{"compound": "Cs3SeO4H", "space_group": "P-43m", "method": "AM05", "volume [Å³/atom]": 25.9}
{"compound": "LiSc2In", "space_group": "Cmcm", "method": "PET-OMAD-S (machine-learned potential)", "volume [Å³/atom]": 20.9}
{"compound": "Fe3WSi2", "space_group": "P4/mmm", "method": "HSE03", "volume [Å³/atom]": 10.9}
{"compound": "Co2B", "space_group": "I4/mcm", "measured": "volume = 8.85 Å³/atom (diffraction)", "method": "CHGNet 0.3.0 (machine-learned potential)", "volume [Å³/atom]": 8.7}
{"compound": "Sc2GeS4", "space_group": "C2/m", "method": "r2SCAN meta-GGA", "volume [Å³/atom]": 21.6}
{"compound": "PbMgSe2", "space_group": "P-3m1", "method": "optB88-vdW", "volume [Å³/atom]": 25.9}
{"compound": "ordered AlP0.5Sb0.5", "space_group": "P3m1", "method": "TM", "volume [Å³/atom]": 24.3}
{"compound": "ZnTe", "space_group": "P6_422", "system": "-1.2% biaxial strain in the (11-20) plane", "measured": "unstrained ZnTe (F-43m): volume = 28.22 Å³/atom (diffraction)", "method": "BEEF-vdW", "volume [Å³/atom]": 27.0}